Calculated properties

MnS2 [Pnnm]; hybrid DFT (HSE06); calculated band gap: 0.97 eV; vs observed: MnS2 (Pa-3): band gap 2.0 eV (approximate value quoted from Zhou et al.)
LiSmS2 [R-3m]; DFT (PBEsol); volume: 20.6 Å³/atom
SrTiF5 [C2/c], gap: HSE06, wavelength: 589, thickness: 500; an independent-particle absorption spectrum (r²SCAN, shifted to HSE06's gap); calculated height of the onset of absorption above the band gap: 1.72 eV; absorption coefficient at 589 nm: 0.00 per μm; limiting solar efficiency of a film 500 nm thick: 0.0 %; refractive index at 589 nm: 1.44; birefringence at 589 nm: 0.038; Abbe number: 80.2
Ti2Be4B2C3 [R-3m]; r²SCAN+rVV10; density: 3.64 g/cm³; energy above competing phases: 41 meV/atom; cohesive energy: 6.17 eV/atom; states at Fermi level: 0.14 per eV per atom
Rb2CuF6 [I4/mmm]; DFT (PBE); volume: 18.3 Å³/atom
Lu2WO6 [P312]; DFT (r2SCAN); energy of formation: -3.17 eV/atom
Mn7O6F2 [Cm]; r²SCAN+U; density: 3.95 g/cm³; energy above competing phases: 120 meV/atom
BaCa3Cu2 [Pm]; DFT (r2SCAN); energy of formation: -0.04 eV/atom
RaCu2SnTe4 [I222]; r²SCAN with spin-orbit coupling; Rashba coefficient of the conduction edge in r2SCAN: 0.66 eV Å; share of the conduction edge's spins on one axis in r2SCAN: 97 %; overall share of the conduction edge's spins on one axis in r2SCAN: 96 %; valley splitting of the valence edge in r2SCAN: 0.000 meV
Rb2NiS2 [Immm]; DFT (PBE); net moment: 0.00 μB/atom
EuRhC2 [Amm2]; DFT (r2SCAN); volume: 14.5 Å³/atom
U2TaC3 [P-6m2]; DFT (r2SCAN); calculated band gap: 0.00 eV
Mn4FeIr [Cmmm]; DFT (r2SCAN); density: 9.67 g/cm³; energy above competing phases: 56 meV/atom; cohesive energy: 4.30 eV/atom; states at Fermi level: 0.45 per eV per atom
Ca8NiC [P-3m1]; DFT (r2SCAN); net moment: 0.00 μB/atom
BaAg [Pnma]; DFT (r2SCAN); energy of formation: -0.27 eV/atom
AgNi(HF2)F4 [P-1]; r²SCAN+U; energy of formation: -1.67 eV/atom
Ba2VO3F3 [Cm]; DFT (r2SCAN); volume: 15.0 Å³/atom
PbRe2O8 [P-3m1]; r²SCANh; volume: 17.4 Å³/atom; vs observed: PbRe2O8 (P31m): volume 15.33 Å³/atom (diffraction)
HfGa3 [Pm-3m]; DFT (PBE); calculated band gap: 0.00 eV
La2Ni12Zn2Al3 [R32]; DFT (r2SCAN); density: 7.73 g/cm³; cohesive energy: 4.44 eV/atom; states at Fermi level: 0.64 per eV per atom
Ho3Au5Sb4 [P-43m]; DFT (r2SCAN) (remark: 4f moments left out); net moment: 0.00 μB/atom
HgPdO2 [C2/m]; hybrid DFT (HSE06); volume: 15.1 Å³/atom
LiCaScF6 [P-31c]; DFT (r2SCAN); volume: 12.9 Å³/atom
PO2 [Cmc21]; r²SCAN+rVV10; volume: 12.8 Å³/atom